r2SCAN+rVV10 predicts that AgBa2LiTe4 (P-4m2, no. 115) has a volume of 31 Å³/atom.

r2SCAN+rVV10 predicts that LiGe2O3(OH)3 (Cm) has a formation energy of -1.7 eV/atom.

r²SCAN predicts that AgBr (silver monobromide) (Cmcm, no. 63) (remark: without LO-TO splitting) has a highest zone-center phonon frequency of 125 cm-1. Measurements on AgBr (Fm-3m) find a highest zone-centre phonon of 85 cm⁻¹ (25 K, far-infrared reflection).

r2SCAN+rVV10 predicts that AcLaTe (I4/mmm, no. 139) has a net magnetic moment of 0.0 μB/atom.

GGA-PBEsol gives BiSbYb (Cmcm, no. 63) a resistivity at 300 K of a square wire 8 nm wide of 30.3 μΩ cm.

r²SCAN gives BaO (baria) (P63/mmc, no. 194) a density of 5.12 g/cm³, an energy above competing phases of 42 meV/atom and a cohesive energy of 5.16 eV/atom. When BaO (Fm-3m) is measured, the cohesive energy is 983 kJ/mol (298 K, standard enthalpy of atomisation). When BaO (rock salt, Fm-3m) is measured, the density is 5.992 g/cm³ (298 K, X-ray density).

r²SCAN gives CsNb3O10Pb2 (P4/mmm, no. 123) an electronic permittivity by r2SCAN of 5.10.

r²SCAN predicts that BBeTh (P-6m2, no. 187) has a volume of 16 Å³/atom.